| formula | space group | system | theory | result | experimental value |
|---|---|---|---|---|---|
| Zr<sub>3</sub>S<sub>2</sub>SeTe<sub>3</sub> | R3 | - | rVV10 | density 5.303 g/cm³; mean distance to the nearest neighbour 2.714 Å; lattice constant a 6.707 Å; lattice constant c 19.28 Å; mean distance from the Zr site to its 6 nearest neighbours 2.788 Å | - |
| MgZn<sub>2</sub>SSe<sub>2</sub> | Cmc2<sub>1</sub> | - | HSE06 | density 4.141 g/cm³; mean distance to the nearest neighbour 2.411 Å; lattice constant a 12.04 Å; lattice constant b 6.978 Å; lattice constant c 6.588 Å; mean distance from Zn to its 4 nearest neighbours 2.442 Å | - |
| ScY<sub>2</sub>P | R-3m | - | r²SCAN | density 3.775 g/cm³; mean distance to the nearest neighbour 2.952 Å; lattice constant a 3.779 Å; lattice constant c 27.08 Å; mean distance from the Sc site to its 12 nearest neighbours 3.688 Å | - |
| Rb2SnBr6 | I4/m | - | PBEsol | density 4.245 g/cm³; mean distance to the nearest neighbour 2.831 Å; lattice constant a 7.432 Å; lattice constant c 10.89 Å; mean distance from the Sn site to its 6 nearest neighbours 2.620 Å | - |
| ordered Mg<sub>0.8</sub>Zn<sub>0.2</sub>Te | I-4m2 | - | r²SCAN | density 4.071 g/cm³; mean distance to the nearest neighbour 2.759 Å; lattice constant a 4.511 Å; lattice constant c 32.09 Å; mean distance from the Te site to its 4 nearest neighbours 2.769 Å | - |
| Cd<sub>2</sub>SnSe<sub>3</sub>S | Cm | - | r²SCAN | density 4.974 g/cm³; mean distance to the nearest neighbour 2.512 Å; lattice constant a 8.624 Å; lattice constant b 8.522 Å; lattice constant c 7.001 Å; β of the conventional cell 127.4 ° | - |
| Cr<sub>5</sub>W | C2/m | - | PBEsol | density 10.25 g/cm³; mean distance to the nearest neighbour 2.459 Å; lattice constant a 9.098 Å; lattice constant b 2.887 Å; lattice constant c 5.770 Å; β of the conventional cell 108.3 ° | - |
| ordered Mg<sub>0.75</sub>Zn<sub>0.25</sub>S<sub>0.25</sub>Te<sub>0.75</sub> | Pmm2 | - | r²SCAN | density 3.900 g/cm³; mean distance to the nearest neighbour 2.565 Å; lattice constant a 4.361 Å; lattice constant b 8.743 Å; lattice constant c 6.178 Å; mean distance from Mg to its 4 nearest neighbours 2.688 Å | - |
| PtNiSi | F-43m | - | r²SCAN | density 11.25 g/cm³; mean distance to the nearest neighbour 2.382 Å; lattice constant a 5.500 Å; mean distance from the Ni site to its 4 nearest neighbours 2.382 Å | - |
| MgZrAuPd | F-43m | - | r²SCAN | density 9.653 g/cm³; mean distance to the nearest neighbour 2.860 Å; lattice constant a 6.606 Å; mean distance from the Pd site to its 8 nearest neighbours 2.860 Å | - |
| Eu<sub>2</sub>FeH<sub>6</sub> | Fm-3m | biaxial ε<sub>∥</sub> = -0.5%, (001) plane | PBEsol | density 6.773 g/cm³; mean distance to the nearest neighbour 1.814 Å; shortest distance from Fe to its first shell of neighbours 1.614 Å; longest distance from Fe to its first shell of neighbours 1.615 Å; strain normal to the (001) plane 0.300 % | - |
| Sc<sub>2</sub>MnNbO<sub>7</sub> | Cm | - | r²SCAN | density 3.917 g/cm³; mean distance to the nearest neighbour 1.920 Å; lattice constant a 6.256 Å; lattice constant b 9.109 Å; lattice constant c 5.264 Å; β of the conventional cell 98.68 ° | - |
| ordered KIn<sub>0.5</sub>Ga<sub>0.5</sub>H<sub>2</sub> | Amm2 | - | HSE06 | density 2.720 g/cm³; lattice constant a 4.758 Å; lattice constant b 5.522 Å; lattice constant c 12.39 Å; mean distance from In to its 2 nearest neighbours 1.834 Å | - |
| BaZnGe | P6<sub>3</sub>/mmc | - | r²SCAN | density 5.516 g/cm³; mean distance to the nearest neighbour 2.881 Å; lattice constant a 4.424 Å; lattice constant c 9.781 Å; mean distance from the Zn site to its 3 nearest neighbours 2.554 Å | a = 4.47, c = 9.62 Å (XRD) |
| LuFClI | R3m | - | rVV10 | density 6.162 g/cm³; mean distance to the nearest neighbour 2.650 Å; lattice constant a 3.972 Å; lattice constant c 21.09 Å; mean distance from the Lu site to its 3 nearest neighbours 2.293 Å | - |
| ScPt<sub>2</sub>Al | P6<sub>3</sub>/mmc | - | r²SCAN | density 11.31 g/cm³; mean distance to the nearest neighbour 2.629 Å; lattice constant a 4.232 Å; lattice constant c 8.750 Å; mean distance from the Al site to its 6 nearest neighbours 2.566 Å | - |